DFT results

Task: estimate the r²SCAN result for NiZrGe in Pnma.
Answer: E$_{f}$ -0.83 eV/atom

Task: estimate the r²SCAN result for CuBa$_{2}$O$_{2}$I in P2$_{1}$/m.
Answer: E$_{f}$ -2.15 eV/atom

Task: estimate the r²SCAN+rVV10 result for the WTaLiO$_{6}$ (01$\bar{1}$2) surface in R3.
Answer: surface energy per unit area 1.27 J/m^2

Q: What does r²SCAN+rVV10 give for Rb7NbAs4 in Pmn21?
A: The compression modulus is 17 GPa.

Q: What does r²SCAN give for the Co$_{17}$Y$_{2}$ (10$\bar{1}$0) surface in R$\bar{3}$m?
A: The surface energy per unit area is 2.23 J/m^2.

Task: estimate the r²SCAN result for the Ni$_{3}$Fe$_{4}$ (02$\bar{1}$) surface in P$\bar{1}$.
Answer: surface energy per unit area 2.30 J/m^2

Task: estimate the r²SCAN result for NbTi$_{2}$C$_{2}$ in C2/c.
Answer: crystal density 5.63 g/cm^3, energy relative to competing phases 62 meV atom⁻¹, atomization energy per atom 6.98 eV/atom and density of states at the Fermi level 0.45 per eV per atom

Q: What does r²SCAN give for Mn$_{5}$V$_{3}$Ti$_{4}$ in Amm2?
A: The maximum local magnetic moment is 2.53 Bohr magnetons, the spontaneous magnetization is 0.28 T and the unsigned degree of spin polarisation at E$_{F}$ is 2 %.

Task: estimate the r²SCAN, against HSE06's band edges result for Po on Ti's site in cubic SrTiO3 in Pm-3m.
Answer: donor level below the CBM 1.51 eV and depth of the defect's deepest level from the nearer band edge 1.51 eV

Q: What does r²SCAN+rVV10 give for BiAuCa in P6$_{3}$mc?
A: The G is 28 GPa and the elastic modulus (E) is 72 GPa.

Q: What does r²SCAN give for Mg8V5O16 in P-1?
A: The V/N is 10.1 Å3/atom.

Q: What does r²SCAN give for Hf$_{3}$MgN$_{4}$ in Pm$\bar{3}$m?
A: The E$_{f}$ is -1.83 eV/atom.

Task: estimate the PBEsol result for NbLaSi in P4/nmm.
Answer: V/N 22.2 Å3/atom

Task: estimate the HSE06 result for Nb$_{3}$Gd$_{12}$PO$_{28}$ in C2/m.
Answer: theoretical band gap including spin-orbit coupling 4.16 eV

Q: What does r²SCAN+rVV10, against HSE06's band edges give for K on Ba's site in Ba3SiS5 in Pnma?
A: The depth of the defect's deepest level from the nearer band edge is 0.86 eV and the dopant acceptor level above the VBM is 0.86 eV.

Q: What does r²SCAN give for Co$_{2}$UEr$_{2}$ in C2/c (remark: 4f moments left out)?
A: The maximum local magnetic moment is 0.96 Bohr magnetons, the spontaneous magnetization is 0.12 T and the unsigned degree of spin polarisation at E$_{F}$ is 20 %.

Q: What does r²SCAN+rVV10 give for a neutral vacant Ag site (VAg) in CdAg$_{2}$SiTeSe$_{3}$ in Cm (under silver-rich conditions)?
A: The ΔE$_{f}$ is 0.18 eV.

Q: What does r²SCAN give for Pd$_{3}$NaS$_{4}$ in Pm$\bar{3}$n?
A: The G is 15 GPa and the elastic modulus (E) is 43 GPa.

Task: estimate the HSE06 result for SnPbTe$_{2}$ in P4/mmm.
Answer: theoretical E$_{g}$ (direct) 0.28 eV

Task: estimate the r²SCAN result for Ga$_{2}$Sr$_{3}$O$_{6}$ in P1.
Answer: compression modulus 85 GPa

Task: estimate the r²SCAN result for IrNb in Pmma.
Answer: V/N 15.9 Å3/atom
In the lab, IrNb (P4/mmm) shows a volume of 15.67 Å³/atom (diffraction).

Q: What does r²SCAN give for SrIn2O4 in Pnma?
A: The elongation of the Wulff shape is 1.06, the ECS flatness is 1.05, the Wulff area ratio A$_{hkl}$/A$_{total}$ for the dominant form is 37 %, the mean specific surface energy of the Wulff polyhedron is 1.28 J/m^2, the formation energy at a particle size of 5 nm is -2.107 eV/atom and the equilibrium crystal shape (ECS) sphericity Ψ is 0.946.

Q: What does r²SCAN give for Zr$_{32}$Mg$_{16}$BN$_{15}$ in R$\bar{3}$m (nonmagnetic calculation)?
A: The theoretical band gap is 0.00 eV.

Q: What does r²SCAN give for Ba3Al2Ge3 in Cmcm?
A: The V/N is 29.0 Å3/atom.

Q: What does r²SCAN+rVV10 give for the GaMg$_{2}$AgTe$_{4}$ (001) surface in I$\bar{4}$2m?
A: The surface energy per unit area is 0.53 J/m^2.

Q: What does DD-r²SCANH give for Si2ON2 in Cmc21?
A: The theoretical band gap is 8.10 eV.

Q: What does r²SCAN give for In$_{5}$As$_{3}$Se$_{3}$ in P31m?
A: The net spin moment is 0.00 μB/atom.

Task: estimate the r²SCAN result for the (310) surface of DyAl in Pm-3m.
Answer: workfunction 3.42 eV

Task: estimate the r²SCAN result for a neutral N vacancy in ZrTiNbN4 in Amm2 (N-rich).
Answer: ΔE$_{f}$ 2.79 eV

Q: What does r²SCAN give for the brannerite-type Ti$_{2}$ThO$_{6}$ (110) surface?
A: The surface energy per unit area is 0.85 J/m^2.

Q: What does r²SCAN give for Ir$_{6}$Sr$_{4}$O$_{19}$ in I23?
A: The G is 37 GPa and the elastic modulus (E) is 100 GPa.

Task: estimate the r²SCAN result for TaGaSrO$_{5}$ in C2/c.
Answer: net spin moment 0.00 μB/atom